Computed values

[PBEsol] Cr3Co6In2Ga in Immm: near-Fermi-level density of states (DOS, window half-width ≈ 0.4 eV) = 1.073 states/eV per atom, degree of spin polarisation around EF = 69.81 %, ω_max(Γ) of the simulation cell = 273.3 1/cm, largest local magnetic moment (spin contribution) = 1.817 μ_B, excess enthalpy over a mechanical mixture of Fm-3m CrCo2In and Fm-3m CrCo2Ga = 1.921 meV per atom
[LDA] TiCo5 in Cmmm: near-Fermi-level density of states (DOS, window half-width ≈ 0.4 eV) = 1.254 states/eV per atom, degree of spin polarisation around EF = -32.07 %, largest local magnetic moment (spin contribution) = 1.254 μ_B
[PBEsol+SOC] FeBe3 in P4/mmm (remark: not the ground state): near-Fermi-level density of states (DOS, window half-width ≈ 0.4 eV) = 0.521 states/eV per atom, largest local magnetic moment (spin contribution) = 1.030 μ_B, max. abs. orbital moment on a single atom = 0.018 μ_B
[r2SCAN] Mn2CoRu3Sn2 in Fmmm: near-Fermi-level density of states (DOS, window half-width ≈ 0.4 eV) = 0.694 states/eV per atom, degree of spin polarisation around EF = 7.34 %, ω_max(Γ) of the simulation cell = 278.9 1/cm, largest local magnetic moment (spin contribution) = 3.772 μ_B, excess enthalpy over a mechanical mixture of P4/mmm MnCo2Sn and P4/mmm MnRu2Sn = 25.73 meV per atom
[MS-B86bl] Pd9InSb2 in P-3m1, +6.75% shear strain between [0001] and [1-100]: near-Fermi-level density of states (DOS, window half-width ≈ 0.4 eV) = 0.396 states/eV per atom, ΔE vs. the undeformed cell = 10.93 meV per atom, shearing stress (τ) = 3.044 GPa
[rVV10] NbSn3S2Se6 in P3m1 (remark: doubtful: it relaxed to a cell whose proportions differ from the given one's by over 8%): near-Fermi-level density of states (DOS, window half-width ≈ 0.4 eV) = 0.538 states/eV per atom
[r2SCAN+D3(BJ)] HfTiSn2S4Se4 in P1: near-Fermi-level density of states (DOS, window half-width ≈ 0.4 eV) = 0.185 states/eV per atom, ω_max(Γ) of the simulation cell = 328.0 1/cm, excess enthalpy over a mechanical mixture of Cm TiSnS2Se2 and Cm HfSnS2Se2 = 2.700 meV per atom
[LDA] Ba2CrNbS4O2 in I4/mmm (remark: not the ground state): near-Fermi-level density of states (DOS, window half-width ≈ 0.4 eV) = 0.243 states/eV per atom, degree of spin polarisation around EF = 69.78 %, largest local magnetic moment (spin contribution) = 2.683 μ_B
[LDA] PVO4 in I41/amd: near-Fermi-level density of states (DOS, window half-width ≈ 0.4 eV) = 0.422 states/eV per atom, degree of spin polarisation around EF = 99.98 %, largest local magnetic moment (spin contribution) = 1.808 μ_B [measured: PVO4 (Cmcm): ordered moment = 0.8 μB (for V, at 2 K, by neutron diffraction, on a powder)]
[r2SCAN] ScAu4 in I4/m: near-Fermi-level density of states (DOS, window half-width ≈ 0.4 eV) = 0.265 states/eV per atom, ω_max(Γ) of the simulation cell = 222.7 1/cm
[PBEsol] Cd2AuAg6Zn3 in C2/m: near-Fermi-level density of states (DOS, window half-width ≈ 0.4 eV) = 0.271 states/eV per atom, ω_max(Γ) of the simulation cell = 183.6 1/cm, excess enthalpy over a mechanical mixture of P4/mmm AuAg2Zn and P4/mmm CdAg2Zn = 4.500 meV per atom
[LDA] Ba3Sc2ZrO9 in P-3m1, +1.5% biaxial strain in the (11-20) plane: near-Fermi-level density of states (DOS, window half-width ≈ 0.4 eV) = 0.815 states/eV per atom
[r2SCAN+rVV10+SOC] NbRh2Al3 in P4/mmm: near-Fermi-level density of states (DOS, window half-width ≈ 0.4 eV) = 0.352 states/eV per atom
[PBEsol] Sr2Au2PSb in Amm2: near-Fermi-level density of states (DOS, window half-width ≈ 0.4 eV) = 0.287 states/eV per atom, ω_max(Γ) of the simulation cell = 240.1 1/cm
[PBEsol] Si6GeCSn4 in C2, +2.4% biaxial strain in the (001) plane: near-Fermi-level density of states (DOS, window half-width ≈ 0.4 eV) = 0.173 states/eV per atom, ΔE vs. the undeformed cell = 9.088 meV per atom, mean in-plane normal stress in the tension-positive convention = 2.602 GPa
[HSE06] WC-type MoN in P-6m2: near-Fermi-level density of states (DOS, window half-width ≈ 0.4 eV) = 0.443 states/eV per atom
[HSE06] SrPd2Sn2 in P-1: near-Fermi-level density of states (DOS, window half-width ≈ 0.4 eV) = 0.331 states/eV per atom
[r2SCAN] La6Zn4AlGa in I4/mmm: near-Fermi-level density of states (DOS, window half-width ≈ 0.4 eV) = 0.870 states/eV per atom, ω_max(Γ) of the simulation cell = 210.7 1/cm, excess enthalpy over a mechanical mixture of P4/mmm La3Zn2Ga and P4/mmm La3Zn2Al = 2.363 meV per atom
[HSE06] CaY3Pt4Cd2 in C2: near-Fermi-level density of states (DOS, window half-width ≈ 0.4 eV) = 0.441 states/eV per atom, excess enthalpy over a mechanical mixture of Immm Ca2Pt2Cd and Immm Y2Pt2Cd = 0.879 meV per atom
[HSEsol] TaNbCo6Al4 in I4/mmm, -2.25% biaxial strain in the (001) plane: near-Fermi-level density of states (DOS, window half-width ≈ 0.4 eV) = 0.300 states/eV per atom, ΔE vs. the undeformed cell = 17.46 meV per atom, mean in-plane normal stress in the tension-positive convention = -10.95 GPa
[WC] Pt3Pd6TlCd2 in C2/m: near-Fermi-level density of states (DOS, window half-width ≈ 0.4 eV) = 0.848 states/eV per atom
[BEEF-vdW] LaPtGe in Fdd2: near-Fermi-level density of states (DOS, window half-width ≈ 0.4 eV) = 0.670 states/eV per atom
[rVV10] Hf3STe3Se2 in P1: near-Fermi-level density of states (DOS, window half-width ≈ 0.4 eV) = 0.174 states/eV per atom, excess enthalpy over a mechanical mixture of R3 Hf3SSe5 and R3 Hf3STe5 = 6.192 meV per atom
[HSE06] NbB2 in P63/mmc: near-Fermi-level density of states (DOS, window half-width ≈ 0.4 eV) = 0.096 states/eV per atom
[SOGGA11] InGaAl4N5As in Cm: near-Fermi-level density of states (DOS, window half-width ≈ 0.4 eV) = 0.071 states/eV per atom, excess enthalpy over a mechanical mixture of Cm Ga2Al4N5As and Cm In2Al4N5As = -12.70 meV per atom
[r2SCAN] MoRu3Al2 in P4/mmm: near-Fermi-level density of states (DOS, window half-width ≈ 0.4 eV) = 0.585 states/eV per atom, ω_max(Γ) of the simulation cell = 361.0 1/cm
[LDA] CaNi4O8 in R-3m: near-Fermi-level density of states (DOS, window half-width ≈ 0.4 eV) = 0.542 states/eV per atom, degree of spin polarisation around EF = 25.33 %, largest local magnetic moment (spin contribution) = 1.246 μ_B
[HSE06] Rh8CuAu in P4/m: near-Fermi-level density of states (DOS, window half-width ≈ 0.4 eV) = 0.859 states/eV per atom, ω_max(Γ) of the simulation cell = 238.0 1/cm, excess enthalpy over a mechanical mixture of I4/m Rh4Cu and I4/m Rh4Au = -3.190 meV per atom
[HSEsol] InAl6Sb3As4 in C2/m, at 2 GPa: near-Fermi-level density of states (DOS, window half-width ≈ 0.4 eV) = 0.274 states/eV per atom
[r2SCAN+rVV10] PdTeSe in P21/c, +1.6% uniaxial strain along [010], other dimensions held: near-Fermi-level density of states (DOS, window half-width ≈ 0.4 eV) = 0.511 states/eV per atom, ΔE vs. the undeformed cell = 2.292 meV per atom, σ_uniaxial (tensile > 0) = 1.983 GPa
[HSE06] Sc3CoAl3SiGe in P-6: near-Fermi-level density of states (DOS, window half-width ≈ 0.4 eV) = 0.233 states/eV per atom, Hill shear modulus = 91.59 GPa, Young's modulus (Voigt–Reuss–Hill average) = 216.3 GPa, ω_max(Γ) of the simulation cell = 387.9 1/cm, excess enthalpy over a mechanical mixture of P-62m Sc3CoAl3Ge2 and P-62m Sc3CoAl3Si2 = 0.078 meV per atom, Poisson's ratio from the Hill-averaged bulk and shear moduli = 0.181
[r2SCAN+rVV10] FePtNi10 in C2/m, -0.8% uniaxial strain along [010]: near-Fermi-level density of states (DOS, window half-width ≈ 0.4 eV) = 0.948 states/eV per atom, degree of spin polarisation around EF = -69.64 %, largest local magnetic moment (spin contribution) = 3.246 μ_B